DFT results

| formula | symmetry | case | method | remark | result | measured |
|---|---|---|---|---|---|---|
| ScSbSe3 | P21/m | +1.6% biaxial strain in the (001) plane | HSE06+D3 | - | calculated minimum direct energy gap 1.540 eV; hole effective mass (harmonic mean over directions) 0.618 mₑ; strain-induced change in total energy 3.747 meV atom⁻¹; average in-plane stress (σ_xx + σ_yy)/2 (tensile > 0) 1.420 GPa | - |
| ordered PbSe₀.₂₅S₀.₇₅ | Cmmm | - | vdW-DF-cx | doubtful: it includes the strain energy of another functional's geometry | formation energy -0.69 eV per atom | - |
| C₁₄H₂₄Si₂ | C2/m | - | HSE06+BSE | - | lowest direct exciton binding energy 2.517 eV; n(589 nm) with excitonic effects 1.745 | - |
| PtCu₃ | P4/nmm | biaxial ε_∥ = +1.2%, (001) plane | DFT (r2SCAN) | - | average volume per atom 12.5 Å3/atom | - |
| K₂HgSiTe₄ | I-42m | +0.75% strain applied along the [001] axis | MVS | doubtful | hole effective mass (harmonic mean over directions) 0.784 mₑ | - |
| caesium tetrafluoroargentate(III) | P4/mmm | - | RPA@r2SCAN | - | formation energy -1.64 eV per atom | - |
| BaSrMgLaTe₄ | P2/m | - | MS0 | - | density of electronic states g(E) within roughly 0.2 eV on either side of the Fermi level 0.373 states/eV per atom | - |
| ScRuCuSn | F-43m | in the ScCoCuSn lattice | PBEsol+DMFT | - | largest lasting magnetic moment of any d shell in the paramagnetic regime 0.105 Bohr magnetons; max. d-shell μ_inst 1.421 Bohr magnetons; quasiparticle mass renormalization 1.103 | - |
| ordered In₀.₃₇₅Ga₀.₆₂₅As | R3m | - | DFT-PBEsol | - | calculated energy band gap 0.00 eV | - |
| PtC₂O₄ | P2₁/c | - | WC | - | calculated minimum direct energy gap 1.456 eV | - |
| Nb₂Pb | I4/mmm | - | DFT (r2SCAN) | - | average volume per atom 19.9 Å3/atom | - |
| Mn₄FePtNi₄ | P4mm | - | PET-OMat-S (machine-learned potential) | doubtful: it relaxed to a cell whose proportions differ from the given one's by over 8% | softest optical mode frequency at q = 0 (negative if unstable) 64.06 1/cm | - |
| gamma-nitrogen (N) | - | - | GW (G₀W₀@HSE06) | - | calculated energy band gap 13.62 eV | N2 (Pa-3): optical gap = 8.5 eV (film, 6 K, VUV absorption) |
| B4BiAsSb2 | Amm2 | +0.8% biaxial strain in the (001) plane | HLE17 | - | median energy of optical excitations 4.590 eV | - |
| Y₅SbBi₄ | I4/m | - | vdW-DF3-opt1 | - | calculated energy band gap 0.00 eV | - |
| BaCrMoO₆ | Cm | in the CaCrMoO₆ lattice | DFT-PBEsol | - | density of electronic states g(E) within roughly 0.2 eV on either side of the Fermi level 0.361 states/eV per atom; DOS spin polarization near E_F 94.27 %; maximum local spin moment 1.372 Bohr magnetons | - |
| rhodochrosite (MnCO3) | R-3c | +2% uniaxial strain along [0001] | DFT-PBEsol | doubtful | hole effective mass (harmonic mean over directions) 3.196 mₑ | - |
| KLaHf₂O₆ | Amm2 | Amm2 starting geometry | MACE-MPA-0 (machine-learned potential) | - | formation energy -3.45 eV per atom | - |
| ordered Sr₀.₅Ca₀.₅IrAl₃ | Amm2 | - | PET-OMat-S (machine-learned potential) | - | softest optical mode frequency at q = 0 (negative if unstable) 66.14 1/cm | - |
| Sc₂Cu₂In | P4/mbm | - | DFT (r2SCAN) | - | optical reflectivity at a wavelength of 589 nm 50.91 %; real refractive index (589 nm) 2.825; 589 nm extinction coefficient 2.896; real refractive index (193 nm) 1.373; 193 nm extinction coefficient 1.996 | - |
| NbZrSe₂Te₂ | Cm | - | HSE06+D3(BJ) | doubtful: it includes the strain energy of another functional's geometry | formation energy -0.95 eV per atom | - |
| AuTlI4 | C2/m | - | MS2 | - | calculated minimum direct energy gap 0.881 eV | - |
| YScGaN₃ | Imm2 | at 5 GPa | DFT (r2SCAN) | - | average volume per atom 11.7 Å3/atom | - |
| Ru₄Cu | I4/m | - | MACE-MPA-0 (machine-learned potential) | - | compression modulus 270 GPa | - |